DFT results

r²SCAN+rVV10 run on K4CdBr6 (Im-3m) finished: average volume per atom = 36 A^3/atom
rev-vdW-DF2 run on Pb3S2I2 (R-3m) finished: average volume per atom = 33 A^3/atom
PBE run on PbPS3 (P21/c, No. 14) finished: average volume per atom = 25 A^3/atom
r²SCAN+U+rVV10 run on CsCoFeO4 (I-4, No. 82) finished: average volume per atom = 19 A^3/atom
r²SCAN+U run on Ca4Mn3SnO12 (P21/c) finished: average volume per atom = 11 A^3/atom
PBE run on TaNbWOs (Pnma, No. 62) finished: average volume per atom = 17 A^3/atom
r²SCAN+rVV10 run on IrSbP (Pc, No. 7) finished: average volume per atom = 18 A^3/atom
r²SCAN+rVV10 run on K3OI (Pm-3m) finished: average volume per atom = 29 A^3/atom; vs experimental value: volume = 29.49 Å³/atom (diffraction)
r²SCAN+D4 run on (C6O2Cl4)(Cl2) (P21/c, No. 14) finished: average volume per atom = 18 A^3/atom
r2SCAN run on Ca2Ir2B (C2/c) finished: average volume per atom = 18 A^3/atom
PBE run on CsCaBr2Cl (Pnma, No. 62) finished: average volume per atom = 36 A^3/atom
r²SCAN+rVV10 run on Se2Br (Cm, No. 8) finished: average volume per atom = 33 A^3/atom
r2SCAN run on inverse Heusler TiFe2Co finished: average volume per atom = 12 A^3/atom
r2SCAN run on Tc3Rh (Pmm2, No. 25) finished: average volume per atom = 14 A^3/atom
r2SCAN run on LiLaSi2S6 (P1, No. 1) finished: average volume per atom = 23 A^3/atom
r²SCAN+U run on MnNp2O6 (Immm) finished: average volume per atom = 12 A^3/atom
r²SCAN+rVV10 run on KMg4BiAs2 (R-3m, No. 166) finished: average volume per atom = 27 A^3/atom
r2SCAN run on CdSi2As2 (P1, No. 1) finished: average volume per atom = 23 A^3/atom
PBE run on Cd2P3I (C2/c, No. 15) finished: average volume per atom = 25 A^3/atom; vs experimental value: Cd2P3I (Cc): volume = 23.74 Å³/atom (diffraction)
r2SCAN run on ordered BiTe0.5S0.5 (P3m1, No. 156) finished: average volume per atom = 32 A^3/atom
PBE run on Li3Mn2GeP (P4mm) finished: average volume per atom = 15 A^3/atom
r²SCAN+U+rVV10 run on WNCl2 (Imm2, No. 44) finished: average volume per atom = 20 A^3/atom
r2SCAN run on CaPtSn (Pnma, No. 62) finished: average volume per atom = 22 A^3/atom
r²SCAN+U run on Mg2FeTaO6 (R3, No. 146) finished: average volume per atom = 11 A^3/atom
r2SCAN run on VW2C3 (R-3m, No. 166) finished: average volume per atom = 10 A^3/atom
r²SCAN+U+rVV10 run on VOBr2 (Ama2, No. 40) finished: average volume per atom = 21 A^3/atom
r2SCAN run on Ra5Bi2O9Cl2 (R-3m, No. 166) finished: average volume per atom = 23 A^3/atom
r2SCAN run on CaAgBi (P63mc, No. 186) finished: average volume per atom = 27 A^3/atom
r2SCAN run on AgTcCl6 (P-1, No. 2) finished: average volume per atom = 23 A^3/atom
r²SCAN+U run on MnFeOF3 (P-421m) finished: average volume per atom = 12 A^3/atom
r2SCAN run on RbFe2N2 (I4/mmm) finished: average volume per atom = 14 A^3/atom
HSEsol run on Rb2PdI6 (Fm-3m) finished: average volume per atom = 38 A^3/atom; vs experimental value: volume = 38.87 Å³/atom (diffraction)